DFT results

Task: estimate the rVV10 result for triclinic Br3 Cl1 K1 O1 V1 (space group P1) (remark: doubtful).
Answer: hole eff. mass (directional harmonic avg.) 2.098 m_e

Task: estimate the HSE06 result for Y2HfO5 (space group Cmcm) (on the lattice of La2HfO5).
Answer: calculated Eg^dir 5.372 eV

Q: What does PBEsol give for CrGaNbVO8 (space group Cm)?
A: The E_form is -2.23 eV/atom.

Q: What does HSE06 give for trigonal C2 Mo1 Si1 (space group P3m1)?
A: The near-Fermi-level density of states (DOS, window half-width ≈ 0.2 eV) is 0.287 states/eV per atom.

Task: estimate the HSE06 result for WZ indium arsenide (biaxial ε∥ = -4.5%, (0001) plane).
Answer: calculated Eg^dir 0.423 eV
Experimentally, InAs (wurtzite, P63mc) has a band gap of 0.48 eV (nanostructure, 10 K, polarized photocurrent spectroscopy).

Task: estimate the r2SCAN+rVV10 result for HFeO2 (space group P1).
Answer: total magnetic moment per atom 0.00 μB per atom

Q: What does MS1 give for rhombohedral Ba2 O1 S1 (space group R-3m)?
A: The E_form is -2.40 eV/atom.

Task: estimate the HSE06 result for orthorhombic C4 Hf1 Nb1 Ti2 (space group Pmm2).
Answer: near-Fermi-level density of states (DOS, window half-width ≈ 0.2 eV) 0.170 states/eV per atom